Crystal & Symmetry & Case & Theory & Remark & Result & measured \\
\hline
In5GaP5Sb & Pmm2, orthorhombic & - & hybrid DFT (HSE06) & - & calculated energy band gap 0.7 eV & - \\
Sr2BN2Cl & R-3m, rhombohedral & - & PET-OMat-S (machine-learned potential) & without LO-TO splitting & ω_max(Γ) 1735 cm⁻¹ & - \\
CrCu3As2 & P-4m2, tetragonal & - & MS-B86bl & - & volume per atom 14 Å^3/atom & - \\
ferroelectric LiNbO3 & R3c & at 12 GPa & PET-OMat-S (machine-learned potential) & - & direction-averaged lattice contribution to the thermal conductivity at 300 K 7.207 W m⁻¹ K⁻¹; lattice contribution to the thermal conductivity normal to the c axis at 300 K 6.619 W m⁻¹ K⁻¹; lattice thermal conductivity κL along c at 300 K 8.383 W m⁻¹ K⁻¹; average lattice thermal conductivity of the isotopically pure crystal at 300 K 7.223 W m⁻¹ K⁻¹ & LiNbO3 (R3c) at ambient pressure: thermal conductivity = 4.18 W/(m K), thermal conductivity = 4.5 W/(m K) (single crystal, in the basal plane, 300 K), thermal conductivity = 4.4 W/(m K) (single crystal, along c, 300 K) \\
Au3BiS4 & I-42m, tetragonal & - & DFT-PBEsol & - & formation enthalpy 0.0 eV/atom & - \\
Sc2SrSnO6 & R3, rhombohedral & - & DFT-PBEsol & - & volume per atom 13 Å^3/atom & - \\
In5AlAs2Sb4 & P3m1, trigonal & - & DFT-PBEsol & without LO-TO splitting & ω_max(Γ) 308 cm⁻¹ & - \\
vacancy-ordered double perovskite Rb2PdCl6 & - & - & DFT-PBEsol & - & softest optical mode frequency at q = 0 (negative if unstable) 48.01 cm⁻¹ & - \\
Pt3Pd & Pm-3m & on the lattice of Pt3Ag & DFT (r2SCAN) & - & mean nearest-neighbor separation 2.805 Å; mean distance between the palladium site and the 12 closest atoms 2.805 Å & - \\
Cs5AgCl4 & I4/mmm, tetragonal & - & LMBJ & - & calculated smallest direct gap 1.645 eV & - \\
Zr3SiO8 & I-42m, tetragonal & - & DFT (r2SCAN) & - & mass density 5.535 g/cc; mean nearest-neighbor separation 1.887 Å; unit-cell parameter a 4.966 Å; c-axis length 10.46 Å; mean distance between the silicon site and the 4 closest atoms 1.662 Å & - \\
L12 TiPd3 & Pm-3m & -1.5% biaxial strain in the (111) plane & DFT-PBEsol & - & volume per atom 14 Å^3/atom & unstrained TiPd3 (Pm-3m): volume = 13.94 Å³/atom (diffraction) \\